Simulation summary

## Ti2S in P6_3/mmc
DFT-r2SCAN results
lattice parameter a: 3.204 Å
lattice parameter c: 10.84 Å
crystal density: 4.405 g/cc
average nearest-neighbour interatomic distance: 2.467 Å
experiment: Ti2S (Pnnm): density 4.8 g/cm³

## Ru3AuAl4 in Pmmm
DFT-r2SCAN results
lattice parameter a: 3.089 Å
b lattice parameter: 4.199 Å
lattice parameter c: 8.474 Å
crystal density: 9.189 g/cc
average nearest-neighbour interatomic distance: 2.546 Å

## Sn2Pb2S2TeSe in Pm, +2.4% uniaxial strain along [100]
r²SCAN+rVV10 results
lattice parameter a: 4.755 Å
b lattice parameter: 4.144 Å
lattice parameter c: 11.69 Å
crystal density: 6.649 g/cc
average nearest-neighbour interatomic distance: 2.761 Å
shortest Pb–neighbor distance in the first coordination shell: 2.855 Å

## NaRuF6 in R-3, +1% biaxial strain in the (0001) plane
DFT-r2SCAN results
remark: doubtful: two programs disagree under PBEsol
lattice parameter a: 5.283 Å
lattice parameter c: 14.63 Å
relative change in the (0001) interplanar spacing: -0.629 %
experiment: unstrained NaRuF6 (R-3): a = 5.31, c = 14.77 Å (powder XRD)

## Zr3N2 in R-3m, -2.4% uniaxial strain along [1-100]
DFT-r2SCAN results
lattice parameter a: 3.211 Å
lattice parameter c: 23.79 Å
crystal density: 6.969 g/cc
average nearest-neighbour interatomic distance: 2.267 Å
shortest N–neighbor distance in the first coordination shell: 2.265 Å
maximum first-shell N–neighbour separation r_max: 2.312 Å

## CaRu2GeAs in I4mm
DFT-r2SCAN results
lattice parameter a: 4.218 Å
lattice parameter c: 10.10 Å
crystal density: 7.202 g/cc
average nearest-neighbour interatomic distance: 2.585 Å
shortest Ge–neighbor distance in the first coordination shell: 2.424 Å
maximum first-shell Ge–neighbour separation r_max: 2.690 Å

## InAl2PAs2 in Imm2, at 1 GPa
DFT-r2SCAN results
lattice parameter a: 4.050 Å
b lattice parameter: 12.10 Å
lattice parameter c: 5.726 Å
crystal density: 4.138 g/cc
average nearest-neighbour interatomic distance: 2.415 Å
shortest Al–neighbor distance in the first coordination shell: 2.353 Å

## SnPbGe2Si8 in P1
DFT-r2SCAN results
lattice parameter a: 6.944 Å
b lattice parameter: 6.955 Å
lattice parameter c: 6.973 Å
crystal density: 4.201 g/cc
average nearest-neighbour interatomic distance: 2.400 Å
shortest Ge–neighbor distance in the first coordination shell: 2.402 Å

## AuPd2Zn in P4/mmm
DFT-r2SCAN results
remark: doubtful: two programs disagree under PBEsol
lattice parameter a: 4.110 Å
lattice parameter c: 3.609 Å

## Y2ScN3 in Immm
DFT-HSE06 results
lattice parameter a: 3.357 Å
b lattice parameter: 4.778 Å
lattice parameter c: 10.09 Å
crystal density: 5.433 g/cc
average nearest-neighbour interatomic distance: 2.340 Å
mean Sc–neighbor distance (6 nearest neighbors): 2.338 Å

## ScInN2 in R3m, -0.75% uniaxial strain along [0001]
DFT-r2SCAN results
lattice parameter a: 3.513 Å
lattice parameter c: 16.86 Å
crystal density: 5.192 g/cc
average nearest-neighbour interatomic distance: 2.113 Å
shortest Sc–neighbor distance in the first coordination shell: 2.086 Å
maximum first-shell Sc–neighbour separation r_max: 2.118 Å

## Na2HgO2 in I4/mmm
DFT-PBEsol results
lattice parameter a: 3.399 Å
lattice parameter c: 13.35 Å
crystal density: 5.997 g/cc
average nearest-neighbour interatomic distance: 2.127 Å
shortest Na–neighbor distance in the first coordination shell: 2.334 Å
maximum first-shell Na–neighbour separation r_max: 2.431 Å
experiment: a = 3.413, c = 13.3 Å (diffraction)

## ordered Ga0.2Al0.8Sb0.6As0.4 in R3m
DFT-r2SCAN results
lattice parameter a: 4.229 Å
lattice parameter c: 51.87 Å
crystal density: 4.296 g/cc
average nearest-neighbour interatomic distance: 2.553 Å

## SiTe2F5 in C2/m
r²SCAN+D3(BJ) results
remark: doubtful
lattice parameter a: 12.05 Å

## ScBiS3 in P2_1/m
DFT-HSE06 results
lattice parameter a: 6.387 Å
b lattice parameter: 3.831 Å
lattice parameter c: 11.22 Å
crystal density: 4.450 g/cc
average nearest-neighbour interatomic distance: 2.573 Å
conventional-cell β: 107.9 deg

## 2H-MoTe2 in P63/mmc
rev-vdW-DF2 results
lattice parameter a: 3.549 Å
lattice parameter c: 14.10 Å
crystal density: 7.581 g/cc
average nearest-neighbour interatomic distance: 2.739 Å
shortest Te–neighbor distance in the first coordination shell: 2.739 Å
maximum first-shell Te–neighbour separation r_max: 2.739 Å
experiment: a = 3.517 Å (trigonal prismatic coordination), density 7.7 g/cm³

## In3SbSe2 in Fmmm
DFT-r2SCAN results
lattice parameter a: 5.989 Å
b lattice parameter: 5.993 Å
lattice parameter c: 17.52 Å
crystal density: 6.593 g/cc
average nearest-neighbour interatomic distance: 2.845 Å
mean Se–neighbor distance (6 nearest neighbors): 2.962 Å

## InGaZnO4 (IGZO) in R3m, -2% biaxial strain in the (11-20) plane
DFT-r2SCAN results
lattice parameter a: 3.289 Å
lattice parameter c: 25.29 Å
crystal density: 6.468 g/cc
average nearest-neighbour interatomic distance: 1.966 Å
shortest In–neighbor distance in the first coordination shell: 2.157 Å
maximum first-shell In–neighbour separation r_max: 2.200 Å
experiment: InGaZnO4 (amorphous): density 5.9 g/cm³ (film, X-ray reflectivity)

## BeCdSnSiP4 in I-4
DFT-r2SCAN results
lattice parameter a: 5.468 Å
lattice parameter c: 11.10 Å
crystal density: 3.923 g/cc
average nearest-neighbour interatomic distance: 2.316 Å

## Pt3Cu2 in R-3m, at 8 GPa
DFT-r2SCAN results
lattice parameter a: 2.691 Å
lattice parameter c: 32.34 Å
crystal density: 17.50 g/cc
average nearest-neighbour interatomic distance: 2.603 Å
shortest Cu–neighbor distance in the first coordination shell: 2.600 Å
maximum first-shell Cu–neighbour separation r_max: 2.691 Å

## Cs2AuAs in Cmcm, at 2 GPa
DFT-r2SCAN results
lattice parameter a: 10.82 Å
b lattice parameter: 7.740 Å
lattice parameter c: 6.440 Å
crystal density: 6.620 g/cc
average nearest-neighbour interatomic distance: 3.057 Å
shortest As–neighbor distance in the first coordination shell: 2.493 Å

## Zn3SSe2 in I-4m2
DFT-r2SCAN results
lattice parameter a: 3.940 Å
lattice parameter c: 16.71 Å
crystal density: 4.943 g/cc
average nearest-neighbour interatomic distance: 2.400 Å
shortest S–neighbor distance in the first coordination shell: 2.359 Å
maximum first-shell S–neighbour separation r_max: 2.359 Å

## PdNi3Si4 in Amm2, +2% biaxial strain in the (100) plane
DFT-r2SCAN results
lattice parameter a: 3.207 Å
b lattice parameter: 6.275 Å
lattice parameter c: 9.701 Å
crystal density: 6.715 g/cc
average nearest-neighbour interatomic distance: 2.364 Å
shortest Si–neighbor distance in the first coordination shell: 2.345 Å

## Zr6Al2GaC3 in C2/m, -3% biaxial strain in the (001) plane
DFT-r2SCAN results
lattice parameter a: 5.580 Å
b lattice parameter: 9.663 Å
lattice parameter c: 7.559 Å
crystal density: 5.943 g/cc
average nearest-neighbour interatomic distance: 2.451 Å
shortest Zr–neighbor distance in the first coordination shell: 2.266 Å